PBEsol run on GaAlPAs (R3m), -0.5% biaxial strain in the (11-20) plane finished: atomic volume = 21.4 Å³/atom
r2SCAN run on Cu2AuAl (Fm-3m) finished: atomic volume = 13.7 Å³/atom
r2SCAN run on InI (Pm-3m) finished: atomic volume = 37.5 Å³/atom; vs experiment: InI (Cmcm): volume = 37.20 Å³/atom (diffraction)
r2SCAN run on TiIrSi2 (P21/m) finished: atomic volume = 14.2 Å³/atom
PBE+D3(BJ) run on W3MoS8 (P-6m2) finished: atomic volume = 17.4 Å³/atom
PBE run on SnSiGe2 (P-4m2) finished: atomic volume = 25.7 Å³/atom
r2SCAN run on W2MoO9 (P-3m1), ε_[0001] = +1.6%, uniaxial finished: atomic volume = 13.7 Å³/atom
MACE-MPA-0 (machine-learned potential) run on geikielite (MgTiO3) (R-3) finished: atomic volume = 10.6 Å³/atom; vs experiment: volume = 10.25 Å³/atom (diffraction)
PET-OMat-S (machine-learned potential) run on AgAsSe2 (R-3m) finished: atomic volume = 21.8 Å³/atom; vs experiment: volume = 22.54 Å³/atom (diffraction)
revPBE+D3(BJ) run on InAlTe3 (P63/mmc) finished: atomic volume = 30.4 Å³/atom
MACE-MPA-0+D3(BJ) (machine-learned potential) run on 2H-SnS2, under biaxial strain of -1% in the (0001) plane finished: atomic volume = 21.9 Å³/atom
PET-OMat-S (machine-learned potential) run on AuCu6 (R-3m), ε_[0001] = -1%, uniaxial finished: atomic volume = 12.9 Å³/atom
PBEsol run on GaAlPSb (R3m) finished: atomic volume = 24.4 Å³/atom
PBEsol run on Bi4TeSe3 (R-3m) finished: atomic volume = 28.2 Å³/atom
PBE run on HgZnTe2 (R3m), under biaxial strain of +1.2% in the (11-20) plane finished: atomic volume = 33.6 Å³/atom
GFN1-xTB (tight binding) run on InGa4P5 (I-4) finished: atomic volume = 23.0 Å³/atom
r2SCAN run on TaCrN2 (P-6m2), pressurized to 6 GPa finished: atomic volume = 9.5 Å³/atom
PET-OMat-S (machine-learned potential) run on MgHg3Zn2Te6 (P3m1) finished: atomic volume = 34.1 Å³/atom
SevenNet-0 (machine-learned potential) run on TaNbV2O10 (P4), ε_[001] = +2.4%, uniaxial finished: atomic volume = 14.2 Å³/atom
LDA run on Sc2AlGa3N6 (P2/m) finished: atomic volume = 9.7 Å³/atom
PBEsol run on MgSnO3 (R32), at 5 GPa finished: atomic volume = 11.0 Å³/atom
LDA run on ScGaAlN3 (Imm2) finished: atomic volume = 9.5 Å³/atom
PBE run on ZrCoNiSi2 (I-4m2) finished: atomic volume = 13.8 Å³/atom
PBEsol run on AlAsO4 (P3121) finished: atomic volume = 13.9 Å³/atom; vs experiment: volume = 13.66 Å³/atom (diffraction)
PBEsol run on HgGeO3 (C2/m) finished: atomic volume = 12.2 Å³/atom
CHGNet 0.3.0 (machine-learned potential) run on tetragonal CrB, ε_[100] = -1.5%, uniaxial finished: atomic volume = 8.3 Å³/atom; vs experiment: unstrained CrB (Cmcm): volume = 8.50 Å³/atom (diffraction)
PBE run on B4 ZnO finished: atomic volume = 12.3 Å³/atom; vs experiment: volume = 11.90 Å³/atom (298 K, diffraction)
LDA run on half-Heusler NbCoSb, under biaxial strain of +0.8% in the (001) plane finished: atomic volume = 16.8 Å³/atom
SevenNet-l3i5 (machine-learned potential) run on ZrSi3O8 (P3m1) finished: atomic volume = 20.3 Å³/atom
PBE run on hawleyite (CdS) finished: atomic volume = 25.9 Å³/atom; vs experiment: volume = 24.81 Å³/atom (diffraction)
WC run on In2GaAs3 (P3m1) finished: atomic volume = 26.4 Å³/atom
PET-MAD-S 1.6 (machine-learned potential) run on SnSi7C8 (P3m1), under biaxial strain of -2.4% in the (0001) plane finished: atomic volume = 10.6 Å³/atom